Calculated properties

| Crystal | Space group | Case | Functional | Remark | Result | lab value |
|---|---|---|---|---|---|---|
| rutile vanadium(IV) oxide | - | (100) facet, 6.8 Å thick film | LDA | - | average DOS within approximately ±0.2 eV of the Fermi level 0.849 states/eV per atom | - |
| α-elemental tantalum | - | - | r²SCAN | - | atomic volume 18.2 Å^3/atom | volume = 18.06 Å³/atom (diffraction) |
| LaO6RuSc2 | R3, rhombohedral | N_{O} (3-fold site), on 1 of 24 sublattice sites | r²SCAN | - | net μ_spin per cell 5 μB; largest local spin magnetic moment μ_spin 0.904 μB | - |
| BaKNa4 | P-6m2, hexagonal | - | GGA-PBEsol | - | average DOS within approximately ±0.4 eV of the Fermi level 0.756 states/eV per atom | - |
| Ga2Al2N3As | P3m1 | neutral Ga-on-As antisite, 32-atom cell, from the pure elements | GGA-PBE | - | defect formation energy -0.57 eV | - |
| MgS3Zn2 | R3m, rhombohedral | - | HSEsol | - | calculated VBM–CBM gap 3.52 eV | - |
| Y2Sc2InN5 | R-3m | neutral Sc vacancy, 30-atom cell | BLYP | doubtful: the moment doesn't fit the electron count, so bands are partly filled on this k-mesh | calculated widest DOS gap near the Fermi level E_F 1.324 eV; calculated ε(lowest unoccupied) − ε(highest occupied) 0.000 eV | - |
| CdLi2Mn3O8 | R-3m, rhombohedral | - | GGA-PBE | - | unit-cell parameter a 5.795 angstrom; c-axis length 16.57 angstrom | - |
| CoAgAl4 | R-3m | (11-20) surface, 4.1 Å film | SevenNet-l3i5 (machine-learned potential) | - | surface energy per unit area 1.22 J m-2 | - |
| Cr2Tl | I4/mmm, tetragonal | - | GGA-PBEsol | - | average DOS within approximately ±0.4 eV of the Fermi level 0.954 states/eV per atom | - |
| ReSiTi | P-62m, hexagonal | (10-10) facet, 13.7 Å thick film | GGA-PBE | - | electron work function 4.26 eV | - |
| MoO6W | P4/nmm, tetragonal | vanadium incorporated on the molybdenum sublattice, on 1 of 4 sublattice sites | r²SCAN | - | substitution energy E_sub 1.05 eV | - |